Mo2C (P-31m) was studied in LDA, where its DOS near EF (about ±0.2 eV) equals 0.662 states/eV per atom.
WTa2VC3 (R3m, No. 160) was studied in GGA-PBEsol, where its DOS near EF (about ±0.2 eV) equals 0.427 states/eV per atom.
Within r²SCAN, Ga5N2Sb3 (R3m) is found to have a DOS near EF (about ±0.2 eV) of 0.163 states/eV per atom.
ScPd5As (P4/mmm, No. 123) was studied in LDA, where its DOS near EF (about ±0.2 eV) equals 0.217 states/eV per atom.
Within WC, TaCu (Cmme, No. 67) (on the lattice of TaAu) is found to have a DOS near EF (about ±0.2 eV) of 0.854 states/eV per atom and a Fermi velocity averaged over the Fermi surface of 4.087 10⁵ m/s.
V3Al (P4/mmm, No. 123) was studied in SOGGA, where its DOS near EF (about ±0.2 eV) equals 0.881 states/eV per atom, its Fermi velocity averaged over the Fermi surface equals 2.220 10⁵ m/s and its energy difference ΔE with respect to the P63/mmc phase equals -69.42 meV atom⁻¹.
Ti6PtAl2 (P-62m, No. 189) was studied in LAK, where its DOS near EF (about ±0.2 eV) equals 0.809 states/eV per atom.
L10 CoPt was studied in LDA, where its DOS near EF (about ±0.2 eV) equals 1.131 states/eV per atom, its Fermi velocity averaged over the Fermi surface equals 3.979 10⁵ m/s, its spin polarisation near the Fermi level equals -50.76 % and its maximum site-projected spin moment equals 1.709 μ_B. Measurements on CoPt (P4/mmm) find an ordered moment of 1.7 μB (for Co, on a powder).